Calculations on anatase-type ZrO2 in I41/amd (-0.75% uniaxial strain along [001]) with PBEsol (remark: without LO-TO splitting) yield a highest-frequency Γ mode without LO–TO splitting of 613 cm^-1. Measurements on unstrained ZrO2 (monoclinic, P21/c) find a highest zone-centre phonon of 753 cm⁻¹ (powder, Raman spectroscopy).

With PBE, we obtain for B1 cesium iodide (-1.5% biaxial strain in the (001) plane) (remark: without LO-TO splitting) a highest-frequency Γ mode without LO–TO splitting of 61 cm^-1. When unstrained CsI (Pm-3m) is measured, the highest zone-centre phonon is 63.71 cm⁻¹ (measured phonon dispersion).

Calculations on ordered Sn0.5Ge0.5O2 in Cmmm, No. 65 with PET-MAD-S 1.6 (machine-learned potential) (remark: without LO-TO splitting) yield a highest-frequency Γ mode without LO–TO splitting of 803 cm^-1.

With PET-OMat-S (machine-learned potential), we obtain for SnHfO4 (tin hafnium oxide) in Cmmm, No. 65 (remark: without LO-TO splitting) a highest-frequency Γ mode without LO–TO splitting of 737 cm^-1.

With PBE+D3(BJ), we obtain for ordered InSe0.5S0.5 in P-6m2, No. 187 (remark: without LO-TO splitting) a highest-frequency Γ mode without LO–TO splitting of 272 cm^-1.

With LDA, we obtain for TiSi (titanium monosilicide) in Cmmm, No. 65 (remark: without LO-TO splitting) a highest-frequency Γ mode without LO–TO splitting of 370 cm^-1.

Calculations on greenockite (cadmium(II) sulfide) (at 3 GPa) with PBE (remark: without LO-TO splitting) yield a highest-frequency Γ mode without LO–TO splitting of 302 cm^-1. Measurements on CdS (F-43m) find a highest zone-centre phonon of 246 cm⁻¹ (film, 4.1 nm, 100 K, in situ resonant Raman).

Calculations on InBNP in P-6m2, No. 187 with LDA (remark: without LO-TO splitting) yield a highest-frequency Γ mode without LO–TO splitting of 438 cm^-1.

Calculations on ZrVC2 (zirconium vanadium carbide) in P4/mmm, No. 123 with MACE-MPA-0 (machine-learned potential) (remark: without LO-TO splitting) yield a highest-frequency Γ mode without LO–TO splitting of 655 cm^-1.

With SCAN, we obtain for wurtzite boron phosphide in P6_3mc, No. 186 (+1% biaxial strain in the (0001) plane) (remark: without LO-TO splitting) a highest-frequency Γ mode without LO–TO splitting of 807 cm^-1. As measured, unstrained BP (zinc blende, F-43m) has a highest zone-centre phonon of 794 cm⁻¹ (300 K, Raman scattering).

With r2SCAN, we obtain for Ba3ZrSn2O9 (barium zirconium tin oxide) in P-3m1, No. 164 (remark: without LO-TO splitting) a highest-frequency Γ mode without LO–TO splitting of 775 cm^-1.

With EAM (force field), we obtain for ordered W0.5Mo0.5 in Cmmm, No. 65 (+1.5% uniaxial strain along [001]) (remark: without LO-TO splitting) a highest-frequency Γ mode without LO–TO splitting of 259 cm^-1.

With PBEsol, we obtain for LiSbO3 (lithium antimonate) in R-3, No. 148 (on the lattice of LiBiO3) (remark: without LO-TO splitting) a highest-frequency Γ mode without LO–TO splitting of 589 cm^-1.

With PBE, we obtain for ordered ZnSe0.5Te0.5 in P-4m2, No. 115 (remark: without LO-TO splitting) a highest-frequency Γ mode without LO–TO splitting of 184 cm^-1.

Calculations on ThGa2 intermetallic in I4_1/amd, No. 141 (+1.6% biaxial strain in the (001) plane) with PBEsol (remark: without LO-TO splitting) yield a highest-frequency Γ mode without LO–TO splitting of 267 cm^-1.

Calculations on CoNiSi4 in P4/mmm (at 1.5 GPa) with PBEsol (remark: without LO-TO splitting) yield a highest-frequency Γ mode without LO–TO splitting of 438 cm^-1.

With PBEsol, we obtain for TaN (tantalum mononitride) in P6_3/mmc, No. 194 (-3% biaxial strain in the (0001) plane) (remark: without LO-TO splitting) a highest-frequency Γ mode without LO–TO splitting of 621 cm^-1.

With PET-OMat-S (machine-learned potential), we obtain for Ca3Ag3P2Bi in P-6 (remark: without LO-TO splitting) a highest-frequency Γ mode without LO–TO splitting of 221 cm^-1.

With PET-OMat-S (machine-learned potential), we obtain for MgCdGe2O4 in R3m, No. 160 (remark: without LO-TO splitting) a highest-frequency Γ mode without LO–TO splitting of 525 cm^-1.

With PBE+D3(BJ), we obtain for InAlAsBi in R3m (on the lattice of InAlAsSb) (remark: without LO-TO splitting) a highest-frequency Γ mode without LO–TO splitting of 367 cm^-1.

Calculations on ScAlO3 in R3c (+3% biaxial strain in the (0001) plane) with PBEsol (remark: without LO-TO splitting) yield a highest-frequency Γ mode without LO–TO splitting of 662 cm^-1.

With PBE, we obtain for ordered InP0.5Sb0.5 in P-4m2, No. 115 (remark: without LO-TO splitting) a highest-frequency Γ mode without LO–TO splitting of 264 cm^-1.

With PBE, we obtain for CsSbF6 (cesium hexafluoroantimonate) in R-3, No. 148 (remark: without LO-TO splitting) a highest-frequency Γ mode without LO–TO splitting of 565 cm^-1.

With PBEsol, we obtain for NbTaW2 in P4/mmm (remark: without LO-TO splitting) a highest-frequency Γ mode without LO–TO splitting of 243 cm^-1.

With SevenNet-0 (machine-learned potential), we obtain for Cs3FeF6 in Fm-3m (remark: without LO-TO splitting) a highest-frequency Γ mode without LO–TO splitting of 484 cm^-1.

Calculations on KAsO2 (potassium arsenite) in Pbcm, No. 57 (+2% biaxial strain in the (100) plane) with PBEsol (remark: without LO-TO splitting) yield a highest-frequency Γ mode without LO–TO splitting of 822 cm^-1.

With SevenNet-l3i5 (machine-learned potential), we obtain for W4MnFeB4 (tungsten manganese iron boride) in P4/m, No. 83 (remark: without LO-TO splitting) a highest-frequency Γ mode without LO–TO splitting of 552 cm^-1.

With r2SCAN, we obtain for Cu3N (cuprous nitride) in Pm-3m, No. 221 (-3.6% uniaxial strain along [001]) (remark: without LO-TO splitting) a highest-frequency Γ mode without LO–TO splitting of 830 cm^-1. Experiment gives Cu3N (cubic anti-ReO3, Pm-3m) a highest zone-centre phonon of 629.1 cm⁻¹ (film, FTIR reflectivity and transmissivity).

With PET-OMAD-S (machine-learned potential), we obtain for Ru2NbN2 (ruthenium niobium nitride) in R3m, No. 160 (remark: doubtful: the cell's symmetry or starting geometry may have kept it from a lower structure; without LO-TO splitting) a highest-frequency Γ mode without LO–TO splitting of 484 cm^-1.

Calculations on ordered In0.5Ga0.5P in P3m1, No. 156 (-1.6% biaxial strain in the (0001) plane) with GFN1-xTB (tight binding) (remark: without LO-TO splitting) yield a highest-frequency Γ mode without LO–TO splitting of 350 cm^-1. As measured, unstrained In0.5Ga0.5P (alloy, F-43m) has a highest zone-centre phonon of 372 cm⁻¹ (infrared transmission).

Calculations on vacancy-ordered double perovskite cesium hexaiodostannate(IV) with PBEsol+D3 (remark: without LO-TO splitting) yield a highest-frequency Γ mode without LO–TO splitting of 164 cm^-1.

Calculations on Ag4V2O7 in P-3m1 with PET-MAD-S 1.6 (machine-learned potential) (remark: without LO-TO splitting) yield a highest-frequency Γ mode without LO–TO splitting of 913 cm^-1.